trigonal Zn2MgO3 (P-3m1) | SevenNet-l3i5 (machine-learned potential) | energy relative to the Cm structure: 61.59 meV/atom
rhombohedral CsGeCl3 (R3m), uniaxial strain ∥ [1-100]: +1.5%, transverse dimensions constant | HSE06@PBE | theoretical smallest direct gap: 2.876 eV
hexagonal AlY2P3 (P-6m2) | PBEsol | volume: 20 Å³/atom
rhombohedral Pt3AlAgO8 (R3m) | HSE06@PBE | theoretical smallest direct gap: 2.797 eV
Al (Fm-3m) | PET-MAD-S 1.6 (machine-learned potential) | elastic Debye temperature: 442.4 K [expt.: Debye temperature 375 K]
rhombohedral LiNaClBr (R3m) | PBE+D3(BJ) | electron effective mass: 0.39 m_e
tetragonal Ti2BiNaO6 (P4mm) | r2SCAN0 | theoretical band gap: 5.2 eV [expt.: Bi0.5Na0.5TiO3 (rhombohedral perovskite, R3c): band gap 3.3 eV]
hexagonal AlGaNAs (P-6m2) | PBE (remark: doubtful) | density of states within about 0.2 eV of the Fermi level: 0.050 states/eV per atom
hexagonal WSSe (P-6m2) | vdW-DF-cx | electron effective mass: 0.44 m_e
trigonal HgCd3S4 (P3m1), [11-20] axis strained uniaxially by -1% | MACE-MPA-0+D3(BJ) (machine-learned potential) | volume: 25 Å³/atom
GeNBr, two-dimensional structure | MS2 | theoretical smallest direct gap: 1.734 eV
Tl3SbS3 (R3m), +0.75% uniaxial strain along [11-20] | HSE06@PBE | theoretical smallest direct gap: 1.772 eV
trigonal WSeTe (P3m1) | HSE06 | theoretical band gap: 0.6 eV
RhIr3O8 (Cmmm), +1.12% shear strain between [001] and [010] | PBEsol | theoretical band gap: 0.0 eV
monoclinic Ni2Pt2GeSi3 (Pm), [001] axis strained uniaxially by +3.6% | PBE | longest distance from Ni to its first shell of neighbours: 2.996 Å | mean transverse strain: -1.094 %
tetragonal Ni3Co3Fe2 (P-4m2) | PET-OMat-S (machine-learned potential) | volume: 11 Å³/atom